| Formula | Space group | Method | Remark | Calculated band gap [eV] | experiment |
|---|---|---|---|---|---|
| trigonal Ba3AgFe2O9 | P-3m1 | HSE06 | - | 0.00 | - |
| hexagonal PbS (lead sulfide) | P6_3mc | r2SCAN+rVV10 | - | 0.52 | PbS (rock salt): band gap 0.4 eV (end member of PbS-SrS alloy series) |
| monoclinic CsTlAs | C2/m | HSE06 | - | 0.39 | - |
| monoclinic Ag5BiSe5 | C2/m | r2SCAN | - | 0.00 | - |
| 1:2 ordered perovskite barium magnesium niobate | - | GW (G₀W₀@r2SCAN) | - | 4.70 | - |
| triclinic C9H10Cl2CuN2 | P-1 | HSE06 | - | 3.08 | - |
| triclinic C12H34B12N4 | P-1 | HSE06 | - | 5.80 | - |
| Ca2ZrMoO6 | P21/c | HSE06 | - | 1.58 | - |
| Ca2Lu2Sn2O | I4/mmm | r2SCAN | - | 0.00 | - |
| PmSc(BO3)2 | R-3 | HSE06 | 4f levels left out | 6.50 | - |
| orthorhombic SrAu2SiSe4 | I222 | HSE06 | - | 1.34 | - |
| trigonal CoTaTe2 | P3m1 | HSE06 | - | 0.84 | - |
| triclinic NiSeO2 | P1 | HSE06 | - | 2.30 | - |
| monoclinic KInGeO4 | P2_1/m | r2SCAN | - | 2.66 | - |
| monoclinic BiSbAs | Cm | r2SCAN+rVV10 | - | 0.00 | - |
| tetragonal TiMoZn2 | P4/mmm | r2SCAN | - | 0.00 | - |
| NaCa2SbBr8 | P2/m | HSE06 | - | 3.16 | - |
| monoclinic Rb2UAs2S6 | C2/m | HSE06 | - | 1.77 | - |
| monoclinic Ga2Te5 (digallium pentatelluride) | C2/m | GW (G₀W₀@r2SCAN) | - | 0.91 | Ga2Te5 (I4/m): smallest direct gap 1.36 eV (film, optical absorption corrected for scattering) |
| tetragonal AgSnSiSe4 | I-4 | HSE06 | - | 0.00 | - |
| tetragonal Sc5Sb4As | I4/mmm | HSE06 | - | 0.00 | - |
| tetragonal EuAcS2 | P4/mmm | HSE06 | - | 0.00 | - |
| rhombohedral Ho3YIn4Te8 | R-3m | r2SCAN+rVV10 | 4f levels left out | 0.00 | - |
| trigonal Th2N3H | P3m1 | r2SCAN | - | 1.78 | - |
| monoclinic Al10Si2O19 | Pm | HSE06 | - | 5.54 | - |
| monoclinic NiSbTe | P2_1/c | HSE06 | - | 0.00 | - |
| orthorhombic Sc2Ni2Al | Immm | r2SCAN | - | 0.00 | - |
| Na2SrCl4 | Cmcm | HSE06 | - | 6.48 | - |
| monoclinic Au2ZnSn | P2_1/m | HSE06 | - | 0.00 | - |
| tetragonal Mg2GeSe4 | I-42m | HSE06 | - | 2.62 | Mg2GeSe4 (orthorhombic, Pnma): band gap 2.02 eV (single crystal) |
| monoclinic BaGa2Si2O8 | C2/c | HSE06 | - | 6.00 | - |
| LaMnSbO6 | P312 | GW (G₀W₀@r2SCAN) | - | 4.43 | - |